* delta-HAlO₂ (Pmn2₁): PBE electron effective mass 0.38 m_e
* Li2ZrN2 (P-3m1), +0.8% biaxial strain in the (0001) plane: GW (G0W0@PBEsol) calculated minimum vertical band gap 3.434 eV
* MoP₂ (P6/mmm): PET-OMat-S (machine-learned potential) atomic volume 13.9 Å³/atom
* lonsdaleite (C) (P6₃/mmc): PBE calculated minimum vertical band gap 5.078 eV; vs expt.: C (Fd-3m): smallest direct gap 7.3 eV (ultraviolet reflectance with Kramers-Kronig analysis)
* hexagonal close-packed Zn: LDA electronic density of states near the Fermi level (within about 0.2 eV) 0.161 states/eV per atom, average Fermi velocity 15.09 10⁵ m/s
* rocksalt NaBr: PBE (remark: without LO-TO splitting) top zone-centre optical mode 122 cm⁻¹; vs expt.: NaBr (Fm-3m): highest zone-centre phonon 135 cm⁻¹ (film, far-infrared transmission)
* TaMoC₂ (P6̄m2): SevenNet-l3i5 (machine-learned potential) E_f -0.14 eV/atom
* ordered CdTe₀.₇₅S₀.₂₅ (P4̄3m): PBE mixing enthalpy with respect to F4̄3m CdTe and F4̄3m CdS 25.21 meV atom⁻¹